Computed values

Formula; Symmetry; Method; Result; lab value
SrAlF5 (strontium aluminum fluoride); P212121; r2SCAN meta-GGA; volume 12.2 Å³/atom; SrAlF5 (P21/c): volume = 12.76 Å³/atom (295 K, diffraction)
LaNi2Si (lanthanum nickel silicide); P63/mmc; r2SCAN meta-GGA; "ε″ (interband, 0.5 eV) 47; ε″ (interband, 0.75 eV) 34; ε″ (interband, 1 eV) 23; ε″ (interband, 1.25 eV) 16; ε″ (interband, 1.5 eV) 18; ε″ (interband, 2 eV) 15"; -
C16H21N3; Cc; r2SCAN+rVV10; "2p orbital population per C atom (occupied states) 2.8; occupied C 2p band center relative to the valence band maximum -5.00 eV; 1s orbital population per H atom (occupied states) 0.7; occupied H 1s band center relative to the valence band maximum -5.30 eV; 2p orbital population per N atom (occupied states) 3.5; occupied N 2p band center relative to the valence band maximum -3.72 eV"; -
Ba2TeSe2; I4/mmm; r2SCAN+rVV10 shifted to the HSE06 gap; "n∞ 2.64; ion-clamped dielectric constant 6.95; real refractive index (589 nm) 2.98; long-wavelength Δn 0.859; optical birefringence at 589 nm 1.337; threshold energy for direct absorption of 1 per micrometer 2.54 eV"; -